Simulation summary

Within RPBE, a (1 1 0) slab of AuMgSb [F4̄3m, cubic] (slab: large) is found to have an adsorption energy of H by RPBE of 0.149 eV.

A (1 0 1) slab of RhMo₁₁Si₂₄ [P1, triclinic] was studied in r2SCAN, where its surface energy equals 1.7 J/m2.

TbNaSe₂ [I4₁/amd, tetragonal] was studied in rev-vdW-DF2, where its formation energy equals -1.7 eV/atom.

Al₇GaN₈ [Cm, monoclinic] was studied in a search for surface states (r2SCAN) (remark: may differ on a face or cut of like energy), where its theoretical reach of empty surface states into the gap equals 1.10 eV, its theoretical reach of filled surface states into the gap equals 0.36 eV and its theoretical part of the gap that surface states fill equals 1.46 eV.

In₂ZnGeN₄ [I4̄2m, tetragonal] was studied in a learned potential, on slabs that it relaxed and DFT didn't, where its mean surface energy of the equilibrium shape, from slabs that a learned potential relaxed and DFT didn't equals 1.92 J/m², its share of the equilibrium shape on its main form of face, from slabs that a learned potential relaxed and DFT didn't equals 62 %, its flatness of the equilibrium shape, from slabs that a learned potential relaxed and DFT didn't equals 1, its elongation of the equilibrium shape, from slabs that a learned potential relaxed and DFT didn't equals 1.01 and its sphericity of the equilibrium shape, from slabs that a learned potential relaxed and DFT didn't equals 0.92.

Within HSEsol, In₁₅Ag₁₆AsSe₁₆S₁₆ [C2, monoclinic] is found to have a formation energy of -0.5 eV/atom.

Zr₁₀Si₃Sb₃ [P6̄2m, hexagonal] was studied in revTPSS, where its formation energy equals -0.8 eV/atom.

AgAsTeO₆ [P3̄1c, trigonal] was studied in r2SCAN, where its elongation of the equilibrium shape equals 1, its flatness of the equilibrium shape equals 1.948, its share of the equilibrium shape on its main form of face equals 47 %, its mean surface energy of the equilibrium shape equals 0.64 J/m², its formation energy of a 5 nm particle equals -0.918 eV per atom and its sphericity of the equilibrium shape equals 0.88.

Within r2SCAN, InIrO4 [P2/c] is found to have a theoretical band gap of 0.0 eV.

Within r2SCAN+rVV10, a (1 2 1̄) slab of Tl₂KBSe₃ [P2₁/m, monoclinic] is found to have a surface energy of 0.3 J/m2.

Within r2SCAN, the (112) surface of Pd5Sn2 [P4/mmm] (remark: on (112), nearest to Pd) is found to have a barrier to splitting adsorbed H2O in r2SCAN of 1.18 eV, a barrier to splitting gaseous H2O in r2SCAN of 0.78 eV, an energy of H2O's fragments side by side in r2SCAN of 0.38 eV and a transition-state energy for splitting H2O in r2SCAN of 0.777 eV.

The (011) surface of PtICl [P-1] was studied in r2SCAN+rVV10, where its surface energy equals 0.2 J/m2.

ReY₃B₇ [Cmcm, orthorhombic] was studied in r2SCAN, where its shear modulus equals 147 GPa and its Young's modulus equals 345 GPa.

Within r2SCAN, Pd₂LaSi₂ [I4/mmm, tetragonal] is found to have a density of 7.41 g/cm³, an energy above competing phases of -45 meV/atom, a cohesive energy of 5.25 eV/atom and a states at Fermi level of 0.46 per eV per atom.

Within HSE06, In₂BiTe₄ [I4/m, tetragonal] is found to have a theoretical least direct gap of 1.27 eV.

Within r2SCAN, Hf6Co16Si7 [Fm-3m] is found to have a bulk modulus of 207 GPa.

Ti₂CaBaO₆ [Amm2, orthorhombic] was studied in r2SCAN, where its shear modulus equals 59 GPa and its Young's modulus equals 148 GPa.

A neutral missing O atom (VO) in scheelite-type barium molybdate(VI) was studied in HSE06, where its change of the net moment by a vacancy equals 0.00 μB.

Within HSE06, TlSc₃₁O₆₄ [Cm, monoclinic] is found to have a theoretical band gap of 4.5 eV.

Within r2SCAN, a (1 0 0) slab of Ti₃HfN [C2/m, monoclinic] is found to have a work function of 3.6 eV.

Within HSE06, rutile titania [P4₂/mnm, tetragonal] is found to have a volume of 10 Å³/atom. In the lab, it shows a volume of 10.41 Å³/atom (diffraction).

Within the study of a defect (r2SCAN, against HSE06's band edges), interstitial Ni in In3GaO6 [Ia-3] is found to have a defect's formation energy in mid-gap, under the growth that favours it of 0.95 eV and an interstitial's formation energy in mid-gap, from its element of 0.95 eV.

Within r2SCAN, a (0 1 0) slab of VLiRb₂O₄ [Cmc2₁, orthorhombic] is found to have a surface energy of 0.2 J/m2.

Within r2SCAN, scandium monogermanide [Pnma, orthorhombic] is found to have a density of 5.13 g/cm³, an energy above competing phases of 13 meV/atom, a cohesive energy of 4.84 eV/atom and a states at Fermi level of 0.42 per eV per atom.

Within r2SCAN, In₂LiI₃ [Pnma, orthorhombic] is found to have a shear modulus of 6 GPa and a Young's modulus of 16 GPa.

InMg₂SbN₄ [Pmn2₁, orthorhombic] was studied in r2SCAN, where its electronic permittivity by r2SCAN equals 5.46.

Co3Ni2 [R-3m] was studied in r2SCAN, where its magnetic moment equals 1.4 μB/atom. Experiment gives Co0.6Ni0.4 (alloy, Fm-3m) a saturation moment per atom of 1.33 μB.

Within the study of a defect (r2SCAN, against HSE06's band edges), a Zn interstitial defect (Znᵢ) in IrY₃O₆ [R3̄, rhombohedral] is found to have a defect's formation energy in mid-gap, under the growth that favours it of 4.54 eV and an interstitial's formation energy in mid-gap, from its element of 2.77 eV.

Within r2SCAN, V5Ge [Cmmm] is found to have a bulk modulus of 195 GPa.

Within r2SCAN, a (1 1 0) slab of Nb₄Ba₄O₁₁ [P4/mmm, tetragonal] is found to have a surface energy of 1.2 J/m2.

Within r2SCAN+rVV10, Cr3Si-type RhNb₃ is found to have a bulk modulus of 218 GPa.

Within r2SCAN, Ni₆NbZr [P4/mmm, tetragonal] is found to have a formation energy of -0.2 eV/atom.